Calculated properties

PBEsol predicts that Hg2Cd (space group I4/mmm, no. 139) (remark: the lattice has imaginary phonons at 295 K in one or more functionals) has a lattice constant a of 3.950 Å and a lattice constant c of 8.605 Å. In the lab, it shows a = 3.965, c = 8.607 Å (C11b).

LDA gives Zn-Si co-doped h-BN-like GaN (4.17% Zn, 4.17% Si of cation sites), constrained to be planar (stress-free, one quasi-random Ga44Zn2Si2N48 cell) (remark: not checked against measurements) a lattice constant a of 3.271 Å and a lattice constant c of 4.660 Å.

RPBE gives MgAu2Ga (space group P63/mmc) a lattice constant a of 4.4839 Å and a lattice constant c of 8.8609 Å. In the lab, MgAu2Ga (P63/mmc) shows a = 4.402, c = 8.54 Å (297 K, diffraction).

LDA gives boron-doped wurtzite GaN (2.08% of cation sites) (stress-free, one quasi-random Ga47BN48 cell) (remark: not checked against measurements) a lattice constant a of 3.140 Å and a lattice constant c of 5.120 Å.

r2SCAN+rVV10 predicts that wurtzite ZnO:Sc with 4.17% cation-site substitution and 2.08% of cation sites vacant for charge compensation (stress-free, one quasi-random Zn45Sc2O48 cell) has a lattice constant a of 3.245 Å and a lattice constant c of 5.149 Å.

r2SCAN predicts that palladium(II) selenide (PdSe) (space group P42/m, no. 84) has a lattice constant a of 6.788 Å and a lattice constant c of 6.961 Å. In the lab, it shows a = 6.727 Å (B34, PdS type).

r2SCAN predicts that layered hexagonal AlN doped with 4.17 cat% Sc, held flat (stress-free, one quasi-random Al46Sc2N48 cell) has a lattice constant a of 3.311 Å and a lattice constant c of 4.157 Å.

LDA gives beryllium-substituted bulk Al0.67Sc0.33N in the graphite-like hexagonal phase (sheets held planar, 12.5% of cations substituted, compensated by removing 4.17% of the nitrogen) (stress-free, one quasi-random Al26Sc16Be6N46 cell) (remark: not checked against measurements) a lattice constant a of 3.384 Å and a lattice constant c of 4.237 Å.

PBEsol predicts that layered hexagonal GaN doped with 25 cat% Gd, held flat (stress-free, one quasi-random Ga36Gd12N48 cell) (remark: not checked against measurements) has a lattice constant a of 3.491 Å and a lattice constant c of 4.814 Å.

r2SCAN predicts that D022 vanadium trialuminide (D022 structure) has a lattice constant a of 3.7447 Å and a lattice constant c of 8.2411 Å. Measurements on it find a = 3.777, c = 8.324 Å (powder X-ray diffraction).

r2SCAN+rVV10 predicts that perovskite-type CaTiO3 with 2 Y and 1 vacancy, both on the Ca sublattice, per 8 formula units (lowest arrangement found, stress-free, space group Pm, pseudocubic axes a ≤ b ≤ c) (remark: not checked against measurements) has a lattice constant a of 3.793 Å, a lattice constant b of 3.793 Å, a lattice constant c of 3.823 Å and a volume per formula unit of 54.99 Å³.

r2SCAN+rVV10 predicts that wurtzite ZnO with Li on 25% of the cation sites and B on 25% of the cation sites (stress-free, one quasi-random Zn24Li12B12O48 cell) (remark: not checked against measurements) has a lattice constant a of 3.065 Å and a lattice constant c of 4.920 Å.

r2SCAN+rVV10 predicts that the polar Pca2₁ phase of ZrO2 with 6.25 cat.% Gd and compensating vacancies on 1.56% of O sites ((001) film at +1% biaxial strain, one quasi-random Zr30Gd2O63 cell) (remark: not checked against measurements) has a lattice constant a of 5.330 Å, a lattice constant b of 5.139 Å and a lattice constant c of 5.093 Å.

LDA gives NaCl-type MgO with 1 Be substituted for Mg per 16 formula units ((001) film clamped to the lattice of NbN, space group Cm, pseudocubic axes a ≤ b) (remark: not checked against measurements) a lattice constant a of 4.358 Å, a lattice constant b of 4.358 Å, a lattice constant c of 4.031 Å, a volume per formula unit of 19.14 Å³ and a largest deviation of a cell angle from 90° of 0.2 degrees.

r2SCAN predicts that polar orthorhombic (Pca21) ZrO2 with Sc on 3.12% of the cation sites and V on 3.12% of the cation sites (stress-free, one quasi-random Zr30ScVO64 cell) (remark: not checked against measurements) has a lattice constant a of 5.301 Å, a lattice constant b of 5.062 Å and a lattice constant c of 5.092 Å.

LDA gives GaN in the flat-layer P6_3/mmc-type hexagonal structure (planarity imposed), cation sites 18.8% occupied by Si and 6.25% vacant for charge neutrality (stress-free, one quasi-random Ga36Si9N48 cell) (remark: not checked against measurements) a lattice constant a of 3.218 Å and a lattice constant c of 4.622 Å.

HSE06 predicts that yttrium-doped wurtzite AlN (41.7% of cation sites) (stress-free, one quasi-random Al28Y20N48 cell) (remark: not checked against measurements) has a lattice constant a of 3.418 Å and a lattice constant c of 5.194 Å.

r2SCAN predicts that wurtzite AlN with Zn on 16.7% of the cation sites and Zr on 16.7% of the cation sites ((0001) film at 0% biaxial strain, one quasi-random Al32Zn8Zr8N48 cell) (remark: not checked against measurements) has a lattice constant a of 3.225 Å and a lattice constant c of 5.072 Å.

PBEsol predicts that Mg-Ta co-doped h-BN-like AlN (16.7% Mg, 8.33% Ta of cation sites), constrained to be planar (clamped to the wurtzite phase's (0001) plane at 0% biaxial strain, one quasi-random Al36Mg8Ta4N48 cell) (remark: not checked against measurements) has a lattice constant a of 3.189 Å and a lattice constant c of 4.426 Å.

PBEsol predicts that wurtzite Ga0.75Sc0.25N with Al on 50% of the cation sites (stress-free, one quasi-random Al24Sc12Ga12N48 cell) has a lattice constant a of 3.239 Å and a lattice constant c of 5.064 Å.

PBEsol gives Li2AuSn (space group F-43m, no. 216) a lattice constant a of 6.438 Å. In the lab, it shows a = 6.438 Å (diffraction).

PBEsol gives HfO2 (polar orthorhombic, Pca2_1) with La on 6.25% of cation sites and O-site vacancies of which 1.56% of O sites are compensating and 3.12% uncompensated (stress-free, one quasi-random Hf30La2O61 cell) (remark: not checked against measurements) a lattice constant a of 5.247 Å, a lattice constant b of 5.032 Å and a lattice constant c of 5.074 Å.

HSE06 gives Hf0.5Zr0.5O2:(Mg,W) in the polar Pca2₁ phase, on 3.12% and 3.12% of cation sites respectively (stress-free, one quasi-random Hf15Zr15MgWO64 cell) (remark: not checked against measurements) a lattice constant a of 5.256 Å, a lattice constant b of 5.037 Å and a lattice constant c of 5.068 Å.

r2SCAN+rVV10 predicts that (Hf, C)-codoped zb-Al0.75Sc0.25N (Hf on 8.33% of cation sites, C on 8.33% of anion sites) (stress-free, one quasi-random Al32Sc12Hf4C4N44 cell) (remark: not checked against measurements) has a lattice constant a of 4.552 Å.

PBEsol gives wz-AlN with La on 16.7% of all cation sites, added plane by plane to adjacent (0001) layers (stress-free, Al40La8N48 cell) (remark: not checked against measurements) a lattice constant a of 3.228 Å and a lattice constant c of 5.280 Å.

r2SCAN+rVV10 predicts that the polar Pca2₁ phase of HfO2 with 6.25 cat.% Ca and compensating vacancies on 3.12% of O sites ((001) film at 0% biaxial strain, one quasi-random Hf30Ca2O62 cell) (remark: not checked against measurements) has a lattice constant a of 5.241 Å, a lattice constant b of 5.023 Å and a lattice constant c of 5.085 Å.

r2SCAN+rVV10 predicts that lanthanum-doped wurtzite AlN (4.17% of cation sites) (stress-free, one quasi-random Al46La2N48 cell) (remark: not checked against measurements) has a lattice constant a of 3.138 Å and a lattice constant c of 5.030 Å.

LDA predicts that a (001) superlattice of rutile TiO2 and SiO2 (7 and 1 cation planes in turn, stress-free, space group C2/m, the ideal rutile cell's axes a ≤ b) (remark: not checked against measurements) has a lattice constant a of 4.505 Å, a lattice constant b of 4.505 Å, a lattice constant c of 2.895 Å, a volume per formula unit of 29.37 Å³ and a largest deviation of a cell angle from 90° of 0.1 degrees.

RPBE predicts that PtPb (space group P63/mmc) has a lattice constant a of 4.435 Å and a lattice constant c of 5.5952 Å. Measurements on it find a = 4.26, c = 5.47 Å (diffraction).

LDA predicts that scandium-doped wurtzite GaN (4.17% of cation sites) (stress-free, one quasi-random Ga46Sc2N48 cell) has a lattice constant a of 3.166 Å and a lattice constant c of 5.148 Å.

r2SCAN+rVV10 predicts that wurtzite Zn0.67Mg0.33O with Y on 12.5% of the cation sites and compensating vacancies on 6.25% of the cation sites (stress-free, one quasi-random Zn23Mg16Y6O48 cell) (remark: not checked against measurements) has a lattice constant a of 3.336 Å and a lattice constant c of 4.990 Å.

r2SCAN+rVV10 predicts that polar o-phase HfO2 with Si replacing 12.5% of the cations plane by plane, in adjacent cation planes normal to its a axis (stress-free, Hf28Si4O64 cell) (remark: not checked against measurements) has a lattice constant a of 5.177 Å, a lattice constant b of 4.972 Å and a lattice constant c of 5.021 Å.